Simulation summary

MgZnTe2 (P-4m2) | HSE06 | calculated energy gap: 2.47 eV
orthorhombic Bi3FeO6 (Cmc2_1) | HSE06 | calculated energy gap: 3.07 eV
Ba16FeSc7Mo8O48 (I4/mmm) | r2SCANh | calculated energy gap: 0.00 eV
rhombohedral ordered ZnSe0.8S0.2 (R3m) | r2SCAN+rVV10 | calculated energy gap: 1.87 eV; vs observed: ZnSe0.8S0.2 (P63mc): band gap 2.84 eV (nanostructure, UV-vis absorption edge)
Sr16MnGe15O48 (Fm-3m) | r2SCANh | calculated energy gap: 2.35 eV
alpha-Sr2Cu(BO3)2 | HSE06 | calculated energy gap: 3.76 eV
orthorhombic Cu2CdGeTe2Se2 (Fmm2) | HSE06 | calculated energy gap: 0.61 eV
tetragonal SrO2 (I4/mmm) | HSE06 | calculated energy gap: 4.67 eV